First-principles data

| Crystal | Symmetry | Case | Functional | Result | lab value |
|---|---|---|---|---|---|
| Cr5P4I4 | P3m1 | +3% biaxial strain in the (0001) plane | DFT (PBEsol) | density of states within about 0.4 eV of the Fermi level 0.330 states/eV per atom; spin polarisation near the Fermi level 45.05 %; largest spin moment on one atom 2.588 μB; energy relative to the unstrained cell 14.42 meV/atom; mean in-plane stress, positive in tension 3.526 GPa | - |
| AgCuPd2 | C2/m | - | PET-OMat-S (machine-learned potential) | bulk modulus 137 GPa | - |
| MoZrS3Te | P3m1 | - | PBE+D3(BJ) | resistivity times mean free path, ρλ (along c) 327.6 10⁻¹⁶ Ω m² | - |
| MoHfO5 | Pm | - | MACE-MPA-0 (machine-learned potential) | volume 15 Å³ per atom | - |
| L12 ZnPt3 | - | - | DFT (PBEsol) | volume 15 Å³ per atom | volume 14.75 Å³/atom (diffraction) |
| Pd3Co5 | P-6m2 | +0.5% uniaxial strain along [0001] | MACE-MPA-0 (machine-learned potential) | energy relative to the unstrained cell 0.251 meV/atom; uniaxial stress, positive in tension 1.255 GPa | - |
| AgO4I | I-42m | +1% biaxial strain in the (001) plane, other dimensions held | SCAN | theoretical smallest direct gap 0.912 eV | - |
| NbZr2O6 | I4/mmm | +1.2% biaxial strain in the (110) plane | DFT (PBE) | theoretical band gap 0.0 eV | - |
| B2AsSb | R3m | - | WC | theoretical smallest direct gap 1.228 eV | - |
| CoFeF4 | Cmmm | - | DFT (PBE) | net magnetic moment 0.2 μB per atom | - |
| ordered HgS0.25Se0.75 | P3m1 | -1.2% biaxial strain in the (0001) plane | Stillinger-Weber (force field) | energy relative to the unstrained cell 2.302 meV/atom; mean in-plane stress, positive in tension -1.137 GPa | - |
| ScBiFe2O6 | R3 | - | r2SCAN meta-GGA | largest spin moment on one atom 4.010 μB | - |